Calculated properties

According to DFT-HSE06, InGa2As3 (P1) has a calculated widest gap near the Fermi level of 0.916 eV and a calculated gap between filled and empty levels of 0.916 eV.
At the TM level, S on the Se site (next to 6 Ge) in Sn2Ge5Se2Te5 (Cm) (1 out of 6) shows a calculated widest gap near the Fermi level of 0.401 eV and a calculated gap between filled and empty levels of 0.401 eV.
At the DFT-r2SCAN level, a neutral As interstitial in In2Al2AsSb3 (P1) (32-atom cell) (remark: doubtful) shows a calculated widest gap near the Fermi level of 0.447 eV.
At the r2SCAN50 level, Si on the Tl site (6-fold site) in NaAgTl2F6 (R3) (1 out of 6) (remark: doubtful) shows a calculated widest gap near the Fermi level of 3.805 eV.
At the HISS level, a neutral Te vacancy (site 3 of 4) in CdHg3Te4 (R3m) (32-atom cell) shows a calculated widest gap near the Fermi level of 0.884 eV and a calculated gap between filled and empty levels of 0.884 eV.
At the DFT-HSE06 level, Sc on the Sn site in pyrochlore lanthanum stannate (1 out of 8) shows a calculated widest gap near the Fermi level of 4.321 eV, a calculated gap between filled and empty levels of 0.000 eV, a net spin moment of the cell of 1 μB and a largest spin moment on one atom of 0.102 μB. As measured, undoped La2Sn2O7 (cubic, Fd-3m) has an optical gap of 3.93 eV (hydrothermal powder, 13 nm crystallites, from absorption edge, UV-vis diffuse reflectance).
At the r2SCANh level, Bi on the Zr site (next to 2 S and 4 Se) in HfZr3S3Se5 (Cm) (1 out of 6) (remark: doubtful: the moment doesn't fit the electron count, so bands are partly filled on this k-mesh) shows a calculated widest gap near the Fermi level of 0.885 eV, a calculated gap between filled and empty levels of 0.000 eV, a net spin moment of the cell of 0.503 μB and a largest spin moment on one atom of 0.062 μB.
According to DFT-HSE06, Zn on the Cd site (next to 1 S and 3 Se) in MgCd5S2Se4 (R3) (1 out of 10) has a calculated widest gap near the Fermi level of 2.110 eV and a calculated gap between filled and empty levels of 2.110 eV.
At the DFT-HSE06 level, a neutral I vacancy (site 1 of 2) in NaYIn2I6 (R3) (30-atom cell) shows a calculated widest gap near the Fermi level of 1.585 eV, a calculated gap between filled and empty levels of 0.842 eV, a net spin moment of the cell of 1 μB and a largest spin moment on one atom of 0.137 μB.
According to DFT-HSE06, a neutral As-on-Na antisite in KNa2AsS4 (I-42m) (32-atom cell) (remark: doubtful) has a calculated widest gap near the Fermi level of 1.489 eV.
At the DFT (LDA) level, Ge substituting for O in beta-cristobalite SiO2 (I-42d) (1 in 16) shows a calculated widest gap near the Fermi level of 2.290 eV and a calculated gap between filled and empty levels of 0.984 eV. Experimentally, undoped SiO2 (phase not stated) has a band gap of 9.0 eV (300 K).
According to DFT-r2SCAN, a neutral Pb vacancy (site 2 of 3) in Mg2Pb3S3Se2 (Cm) (30-atom cell) has a calculated widest gap near the Fermi level of 1.280 eV and a calculated gap between filled and empty levels of 0.000 eV.
At the CAM-B3LYP level, triclinic CaGe2O5 shows a calculated widest gap near the Fermi level of 7.808 eV and a calculated gap between filled and empty levels of 7.808 eV.
At the r2SCANh+SOC level, Cs on the Fr site in Fr2Pd3Te4 (Fmmm) (1 out of 8) shows a calculated widest gap near the Fermi level of 1.333 eV and a calculated gap between filled and empty levels of 1.333 eV.
According to r2SCAN+rVV10, Sn on the Ga site (next to 3 As and 1 P) in InGa3PAs3 (P1) (1 out of 12) has a calculated widest gap near the Fermi level of 0.492 eV and a calculated gap between filled and empty levels of 0.000 eV.
According to AM05, ilmenite-type magnesium metasilicate has a calculated widest gap near the Fermi level of 6.244 eV and a calculated gap between filled and empty levels of 6.244 eV. When MgSiO3 (enstatite, Pbca) is measured, the band gap is 8.8 eV (300 K, normal-incidence specular reflectance).
At the RS-DDH level, a neutral O interstitial in Cd3Se2Te (I-4m2) (30-atom cell) shows a calculated widest gap near the Fermi level of 1.328 eV and a calculated gap between filled and empty levels of 1.328 eV.
According to HSE03, a Ga substitutional in cubic diamond (carbon) (1 out of 54) has a calculated widest gap near the Fermi level of 3.831 eV and a calculated gap between filled and empty levels of 0.000 eV. Measurements on undoped C (diamond, Fd-3m) find a band gap of 5.47 eV.
According to DFT-r2SCAN, Lu on the Ba site in orthorhombic barium titanate (25% Lu substitution) (remark: doubtful: the moment doesn't fit the electron count, so bands are partly filled on this k-mesh) has a calculated widest gap near the Fermi level of 2.587 eV and a calculated gap between filled and empty levels of 0.000 eV. In the lab, undoped BaTiO3 (perovskite, P4mm) shows a band gap of 3.3 eV (approximate).
At the r2SCAN0 level, P on the S site (site 2 of 3) in V2Pt2S3Se5 (Cm) (1 out of 6) (remark: doubtful: the moment doesn't fit the electron count, so bands are partly filled on this k-mesh) shows a calculated widest gap near the Fermi level of 0.204 eV, a calculated gap between filled and empty levels of 0.000 eV, a net spin moment of the cell of 3.5 μB and a largest spin moment on one atom of 1.295 μB.
At the DFT-HSE06 level, Cd on the Hg site in Ag2HgGeSe2Te2 (C2) (1 out of 4) shows a calculated widest gap near the Fermi level of 0.494 eV and a calculated gap between filled and empty levels of 0.494 eV.
At the r2SCAN+D3(BJ)-ATM level, Sr2AlO3H (I4mm) shows a calculated widest gap near the Fermi level of 4.296 eV and a calculated gap between filled and empty levels of 4.296 eV.
At the DFT-r2SCAN level, Pb on the Ga site in Ga2Se2Te (I4_1md) (1 out of 12) shows a calculated widest gap near the Fermi level of 1.027 eV and a calculated gap between filled and empty levels of 0.310 eV.
At the DFT-HSE06 level, In substituting for Si in Ag2FeSiS4 (Pc) (1 in 4) (remark: doubtful) shows a calculated widest gap near the Fermi level of 1.519 eV.
According to vdW-DF-cx, a neutral S interstitial in NbMo2ReS8 (Imm2) (24-atom cell) (remark: doubtful: the cells may differ in a second way, such as a distortion that only some of them made, so their differences needn't come from the stated change) has a calculated widest gap near the Fermi level of 0.260 eV and a calculated gap between filled and empty levels of 0.260 eV.
At the HISS level, Zn on the Li site in K2LiSb (Cmcm) (1 out of 8) shows a calculated widest gap near the Fermi level of 1.451 eV and a calculated gap between filled and empty levels of 0.000 eV.
At the HSEsol level, S on the Se site in BaSrSe2O6 (R-3) (1 out of 8) shows a calculated widest gap near the Fermi level of 5.484 eV and a calculated gap between filled and empty levels of 5.484 eV.
At the r2SCAN+rVV10 level, a neutral interstitial Ar atom in Ag3TiF7 (R3m) (supercell size: 33 atoms) shows a calculated widest gap near the Fermi level of 1.863 eV and a calculated gap between filled and empty levels of 1.863 eV.
According to DFT-HSE06, a neutral interstitial H atom in Ga5P2AsSb2 (C2) (supercell size: 30 atoms) has a calculated widest gap near the Fermi level of 0.876 eV and a calculated gap between filled and empty levels of 0.000 eV.
According to HLE16, Nb substituting for W (next to 6 Se) in W3MoS2Se6 (Cm) (1 in 6) has a calculated widest gap near the Fermi level of 0.802 eV and a calculated gap between filled and empty levels of 0.000 eV.
According to SOGGA11, As on the W site in wolframite-type magnesium tungstate (P2/c) (1 out of 8) has a calculated widest gap near the Fermi level of 3.152 eV and a calculated gap between filled and empty levels of 0.185 eV. In experiments on undoped MgWO4 (wolframite, P2/c), the band gap is 4.06 eV (direct, optical absorption).
At the DD-RSH-CAM level, Ga on the In site (site 2 of 4) in HgIn4P4S (R3m) (1 out of 16) shows a calculated widest gap near the Fermi level of 1.196 eV and a calculated gap between filled and empty levels of 1.196 eV.